We ran PBE on GaIn2Sb3N6 (Cm, no. 8) and found that its computed band gap is 0.86 eV. When ZnMgGe2O6 (R3, no. 146) (at 6 gigapascals) is calculated with PBE0@PBE, the computed band gap is 5.93 eV. We ran HSE06@PBE on BN (boron nitride) (Fmm2, no. 42) (ε_[001] = -3%, uniaxial) and found that its computed band gap is 4.83 eV. In experiments on unstrained BN (phase not stated), the band gap is 5.8 eV (298 K). We ran HSE06@PBE on MoHfLi2O6 (R3, no. 146) (ε_[0001] = -1.5%, uniaxial) and found that its computed band gap is 4.39 eV. We ran HSE06 on a nanosheet of GaSbSeTe2 and found that its computed band gap is 1.14 eV. We ran HSE06@PBE on Sn2GeSiO8 (Pm) (-0.75% biaxial strain in the (001) plane) and found that its computed band gap is 3.43 eV. We ran MS2 on YScGa4N6 (Cm) (+1.6% biaxial strain in the (100) plane) and found that its computed band gap is 2.64 eV. We ran PBEsol on NbTiBa2O6 (P4/mmm, no. 123) and found that its computed band gap is 0.00 eV. We ran GFN1-xTB (tight binding) on SnSi7C8 (Pm, no. 6) (+6.75% [010]/[001] shear strain) and found that its computed band gap is 1.95 eV. We ran vdW-DF2 on Cd2SSe (R3m) and found that its computed band gap is 0.29 eV. When CuAu-ordered InGaP2 (P-4m2) is calculated with PBE, the computed band gap is 0.76 eV. Measurements on Ga0.5In0.5P (alloy, F-43m) find a band gap of 1.98 eV. When GaIn2P3 (Imm2, no. 44) is calculated with HSE06@PBE, the computed band gap is 1.64 eV. When Al3GaN4 (P-43m, no. 215) (at 4 gigapascals) is calculated with PBEsol, the computed band gap is 3.32 eV. Experiment gives Al0.75Ga0.25N (alloy, wurtzite, P63mc) a band gap of 5.25 eV (film, 300 K, deep-UV photoluminescence). When ScZn2Se3F (P-6m2) is calculated with GW (G0W0@PBE), the computed band gap is 1.94 eV. We ran HSE06@PBE on SnBe2SiN4 (I-4, no. 82) and found that its computed band gap is 4.49 eV. We ran PBEsol on W2Ta3C5 (R-3m, no. 166) (+5.4% [1-100]/[11-20] shear strain) and found that its computed band gap is 0.00 eV. When Sn2MgIn (Fm-3m) (on the lattice of Sn2AuIn) is calculated with PBEsol, the computed band gap is 0.00 eV. We ran LDA on Sn4In2CuAg9 (Cm, no. 8) (+3% strain along the [100] axis, no transverse cell relaxation) and found that its computed band gap is 0.00 eV. When Al2LuLaO6 (I-42m, no. 121) is calculated with r2SCAN, the computed band gap is 4.40 eV. We ran rev-vdW-DF2 on Cd2SnZnO4 (I4mm, no. 107) and found that its computed band gap is 0.00 eV. When Hg2STe (P3m1, no. 156) ((0001) in-plane biaxial strain of +1%) is calculated with r2SCAN, the computed band gap is 0.00 eV. We ran HSEsol on BaSn2S3 (Cmcm) and found that its computed band gap is 0.00 eV. When Hf2ZrTiO8 (C222) (+2.4% biaxial strain in the (001) plane) is calculated with HSE06+D3(BJ)-ATM, the computed band gap is 4.64 eV. When HfSnSi2O8 (Pm) (+1% biaxial strain in the (001) plane) is calculated with r2SCAN, the computed band gap is 3.02 eV. When CdPbSSe (R3m, no. 160) ((0001) plane strained biaxially by +3%, remaining dimensions unchanged) is calculated with PBE0, the computed band gap is 1.93 eV. When SnZn2GeO6 (R3, no. 146) ((0001) plane strained biaxially by +1.6%, remaining dimensions unchanged) is calculated with vdW-DF-cx, the computed band gap is 1.18 eV. We ran HSE06@PBE on rhombohedral lithium niobate (R3c, no. 161) ((11-20) in-plane biaxial strain of -1.2%) and found that its computed band gap is 5.45 eV. Experimentally, unstrained LiNbO3 (R3c) has a band gap of 4.19 eV (ultraviolet reflectivity). When W2S3Se (P-6m2, no. 187) (P-6m2-type order, 20% pairs of dissimilar atoms) is calculated with HSE06@PBE, the computed band gap is 0.99 eV. When AlGaIn2O6 (P-6m2, no. 187) is calculated with PBE+D3(BJ), the computed band gap is 1.83 eV. When rock-salt strontium sulfide (Fm-3m, no. 225) is calculated with HSE06@PBE, the computed band gap is 3.55 eV. As measured, it has a band gap of 4.32 eV (an indirect gap, at an unstated temperature). We ran HSEsol on Hg6Sb3As (R-3m, no. 166) (using the Cd6Sb3As cell parameters) and found that its computed band gap is 0.00 eV. We ran PBE+D3(BJ) on Sn4La3 (Cmcm, no. 63) (ε_[010] = -2.25%, uniaxial) and found that its computed band gap is 0.00 eV.